Calculated properties

When epsilon-tantalum nitride(10-10) in P-62m, No. 189 (t_film = 16.5 Å) is calculated with AM05 (remark: doubtful: it includes the strain energy of another functional's geometry), the surface energy γ is 3.1 J m⁻².
We ran PBEsol+D3 on ZB indium phosphide(110) (t_film = 16.9 Å) and found that its electron affinity χ is 4.2 eV. In the lab, it shows an electron affinity of 4.4 eV ((110) face, derived from the photoelectric threshold).
We ran PBEsol on BiFeGaMn(100) in Pmn2_1, No. 31 (t_film = 6.2 Å) and found that its magnetization M is 1.3 μB/atom.
When a B dopant on a Si site (site 2 of 6) in GeSi in Cm, No. 8 (substitution level 1/18) is calculated with PBE (remark: doubtful: it includes the strain energy of another functional's geometry), the substitution energy is 0.7 eV.
When a 2D slab of hafnium nitride iodide in R-3m, No. 166 (2-layer-thick film) is calculated with PBE, the electron affinity χ is 3.9 eV.
When Ni in Fm-3m is calculated with LDA (VWN), the magnetization M is 0.6 μB/atom. In experiments on it, the saturation moment per atom is 0.604 μB (fcc, 0 K).
We ran PBE on CrMo2(110) in I4/mmm, No. 139 (t_film = 4.3 Å) (remark: doubtful) and found that its mean nearest-neighbor separation is 2.417 angstrom, its vertical distance between the film's topmost and bottommost nuclei is 2.013 angstrom and its closest atom–atom distance is 2.417 angstrom.
We ran r2SCAN on Ge3S2Se3Sn3Te in Amm2, No. 38 and found that its theoretical electronic band gap is 0.1 eV.